Calculated properties

We ran PBEsol on Zn4Se3Te [Cm, No. 8] and found that its volume is 23.6 Å³/atom.
Experiment gives unstrained InSb (F-43m) a volume of 33.98 Å³/atom (diffraction). When beta-tin-type indium antimonide (biaxially strained by +1.6% in the (001) plane) is calculated with PBEsol, the volume is 27.4 Å³/atom.
We ran GFN1-xTB (tight binding) on SnSi5 [C2/m, No. 12] (biaxially strained by -1.5% in the (100) plane) and found that its volume is 22.9 Å³/atom.
When PdTeSe [C2/m, No. 12] (uniaxial [010] strain of -0.75%) is calculated with PBE, the volume is 22.7 Å³/atom.